Calculated properties

BeCd₂HgTe₄ (I4̄2m)
functional: r2SCAN+rVV10
formation energy from the elements: -0.40 eV per atom

Fe2O3 (Pna21)
functional: r2SCAN+U
maximum on-site magnetic moment: 3.90 μB
saturation magnetisation μ_0M_s: 0.00 T
magnetic energy difference ΔE = E_other − EFM (lowest-energy other order): -234.4 meV per magnetic atom
experiment: Fe2O3 (Pna21): ordered moment = 3.9 μB (nanostructure, for Fe, neutron powder diffraction at 200 K), saturation moment per atom = 0.09378 μB (nanostructure, 5 K, SQUID magnetometry)

In2IrO5 (Pc)
functional: DFT-r2SCAN
formation energy from the elements: -1.43 eV per atom

AlB2-type tantalum diboride
functional: DFT-r2SCAN
modulus of rigidity (G): 205 GPa
Young's modulus (Y): 507 GPa
experiment: shear modulus = 228 GPa (powder), Young's modulus = 550 GPa

Ge₅Te₃ (R3̄m)
functional: r2SCAN+rVV10
formation energy from the elements: 0.11 eV per atom

TbLaO₃ (Pnma), no spin
functional: r2SCAN+U
formation energy from the elements: -3.84 eV per atom

Rh₄O₃ (P2/c)
functional: DFT-r2SCAN
average volume per atom: 11.4 A^3/atom

Cr₂ThSi₂C (P4/mmm)
functional: DFT-r2SCAN
calculated band gap: 0.00 eV

ReNbBiO₆ (Pna2₁)
functional: DFT-HSE06
average volume per atom: 12.9 A^3/atom

Sb₂Si₃S₆ (I4̄3m)
functional: DD-RSH-CAM with spin-orbit coupling
calculated Eg^dir − Eg (DD-RSH-CAM): 0.19 eV

ScIn4N5 (R3m)
functional: DFT-r2SCAN
magnetic moment per atom: 0.00 μB per atom

AgTaSb2Te6 (P1)
functional: r2SCAN+rVV10
average volume per atom: 29.8 A^3/atom

SrGe₂VO₆ (C2/c)
functional: HSEsol
calculated band gap: 1.59 eV

FeRhO₆S (C222)
functional: r2SCAN+U+rVV10
maximum on-site magnetic moment: 3.94 μB
saturation magnetisation μ_0M_s: 0.00 T
magnetic energy difference ΔE = E_other − EFM (lowest-energy other order): -92 meV per magnetic atom

Mg2CdTe3 (Cc)
functional: DFT-HSE06
calculated band gap: 2.71 eV

Hf₃B (Pmc2₁)
functional: DFT-r2SCAN
density: 12.81 g/cc
ΔE vs. competing phases: 11 meV per atom
E_coh: 6.71 eV per atom
N(EF): 0.38 per eV per atom